{"compound": "TiWSSe3", "space_group": "P3m1", "method": "rVV10", "lowest q = 0 optical phonon frequency ν_opt (minus sign if imaginary) [cm^-1]": 22.41}
{"compound": "Y3Rh2Ag", "space_group": "P4/mmm, tetragonal", "system": "biaxially strained by +1.5% in the (001) plane, cell otherwise fixed", "method": "HSE06", "calculated energy gap [eV]": 0.0}
{"compound": "niobium ditelluride", "space_group": "R3m, rhombohedral", "method": "HSE06+D3(BJ)", "cell volume per atom [Å3/atom]": 24, "measured": "NbTe2 (C2/m): volume = 26.20 Å³/atom (diffraction)"}
{"compound": "In2Ga2SSe3", "space_group": "Pm", "system": "-2% biaxial strain in the (001) plane", "method": "LDA", "E_strained − E_unstrained [meV/atom]": 6.604, "mean in-plane stress σ∥ (positive = tensile) [GPa]": -2.177}
{"compound": "K2AuH5", "space_group": "I4mm, tetragonal", "method": "HSE06", "calculated energy gap [eV]": 2.5}
{"compound": "Sn4S3Se", "space_group": "Pmmm, orthorhombic", "method": "HISS+SOC", "cell volume per atom [Å3/atom]": 25}
{"compound": "TaMo3Ru4Au4", "space_group": "Imm2", "method": "r2SCAN+SOC", "average DOS within approximately ±0.4 eV of the Fermi level [states/eV per atom]": 0.665}
{"compound": "W2VSi2Ge", "space_group": "Cmmm, orthorhombic", "method": "r²SCAN", "average DOS within approximately ±0.2 eV of the Fermi level [states/eV per atom]": 0.636, "direction-averaged Drude plasma frequency [eV]": 6.508, "product of resistivity and electron mean free path, averaged over directions [10⁻¹⁶ Ω m²]": 7.621}
{"compound": "Li2CdSiSe2STe", "space_group": "Cm, monoclinic", "system": "(001) in-plane biaxial strain of +0.8%", "method": "r²SCAN", "cell volume per atom [Å3/atom]": 25}
{"compound": "In4AsSb3", "space_group": "R3m, rhombohedral", "system": "using the In4PSb3 cell parameters", "method": "PBEsol", "calculated energy gap [eV]": 0.0}
{"compound": "Tl2NbIO6", "space_group": "R3m, rhombohedral", "method": "r²SCAN", "density [g/cc]": 7.529, "mean nearest-neighbour (NN) spacing [Å]": 2.039, "a-axis length [Å]": 6.005, "c lattice constant [Å]": 15.35, "mean interatomic distance between iodine and its 3 nearest neighbouring atoms [Å]": 1.853, "mean interatomic distance between niobium and its 3 nearest neighbouring atoms [Å]": 1.816}
{"compound": "Cd2HgSSe2", "space_group": "P1, triclinic", "method": "r2SCAN+rVV10", "remark": "doubtful: it includes the strain energy of another functional's geometry", "ΔH_mix relative to Cd3SSe2 (Cc) and Hg3SSe2 (Cc) [meV/atom]": 1.361}
{"compound": "ScB3N4", "space_group": "Pm, monoclinic", "method": "sX-LDA", "calculated energy gap [eV]": 1.7}
{"compound": "Ni3Si", "space_group": "Pm-3m", "method": "PBEsol", "cell volume per atom [Å3/atom]": 10}
{"compound": "TiHf3S5Se3", "space_group": "P3m1, trigonal", "method": "rVV10", "elastic stiffness c44 [GPa]": 6.64, "Poisson's ratio (Hill)": 0.270}
{"compound": "LuCuNO", "space_group": "P4/mmm", "method": "r²SCAN", "cell volume per atom [Å3/atom]": 12}
{"compound": "Sc3Ni2Zn", "space_group": "P4/mmm, tetragonal", "method": "HSE06", "remark": "without LO-TO splitting", "ω_max(Γ) [cm^-1]": 289}
{"compound": "Sn2Ge2STe3", "space_group": "R3m, rhombohedral", "method": "PBEsol", "remark": "doubtful: the gap is so narrow that the bands may be inverted", "average electron effective mass [mₑ]": 0.15}
{"compound": "HfPdIn", "space_group": "P6_3/mmc, hexagonal", "method": "PBEsol", "bulk resistivity at room temperature [μΩ cm]": 26}
{"compound": "Ag2ZnSe4", "space_group": "I4_1/a, tetragonal", "system": "using the Ag2CdSe4 cell parameters", "method": "r²SCAN", "mean nearest-neighbour (NN) spacing [Å]": 2.547, "⟨d⟩ from the Zn site to its 8 NNs [Å]": 2.933}
{"compound": "SrPtZnAl2", "space_group": "I4mm, tetragonal", "method": "SevenNet-l3i5 (machine-learned potential)", "VRH shear modulus G [GPa]": 20.29, "Hill Young's modulus EH [GPa]": 55.23, "elastic stiffness c11 [GPa]": 91.09, "elastic stiffness c12 [GPa]": 38.14, "elastic stiffness c13 [GPa]": 60.56, "elastic stiffness c33 [GPa]": 111.0}
{"compound": "Sn4Pb", "space_group": "I4/m, tetragonal", "method": "PBEsol", "remark": "doubtful", "average DOS within approximately ±0.4 eV of the Fermi level [states/eV per atom]": 0.464}
{"compound": "Pt3Au2", "space_group": "P-3m1, trigonal", "system": "biaxially strained by +3% in the (11-20) plane, cell otherwise fixed", "method": "PBEsol", "lowest q = 0 optical phonon frequency ν_opt (minus sign if imaginary) [cm^-1]": 16.91}
{"compound": "VPt3", "space_group": "Pm-3m, cubic", "system": "+3% [001] uniaxial strain", "method": "GAM", "total magnetic moment per atom [μB per atom]": 0.3, "measured": "unstrained VPt3 (Cu3Au type, Pm-3m): saturation moment per atom = 0.0253 μB (atomically ordered)"}
{"compound": "InAl4P2Sb3", "space_group": "R3m, rhombohedral", "method": "PBEsol", "remark": "doubtful", "κL along the c axis at room temperature [W m⁻¹ K⁻¹]": 3.230}
{"compound": "InZr6Al", "space_group": "P4/mmm, tetragonal", "method": "HSE06", "remark": "without LO-TO splitting", "ω_max(Γ) [cm^-1]": 254}
{"compound": "CaLaAgGa", "space_group": "F-43m, cubic", "method": "LDA", "formation energy from the elements [eV/atom]": -0.4}
{"compound": "In2AlBP4", "space_group": "I-42m, tetragonal", "method": "r2SCAN+D3(BJ)", "mean high-frequency relative permittivity": 9.680, "directionally averaged long-wavelength refractive index": 3.111}
{"compound": "NaScGeO4", "space_group": "I-4, tetragonal", "method": "r²SCAN", "remark": "without LO-TO splitting", "ω_max(Γ) [cm^-1]": 832}
{"compound": "Hf2LiIn", "space_group": "P4/mmm, tetragonal", "method": "HSE06", "formation energy from the elements [eV/atom]": 0.1}
{"compound": "MgIn2SiO6", "space_group": "R3, rhombohedral", "method": "r²SCAN", "static εr": 12}
{"compound": "TiIrRhSn", "space_group": "I-4m2, tetragonal", "method": "SevenNet-0 (machine-learned potential)", "bulk modulus B [GPa]": 180}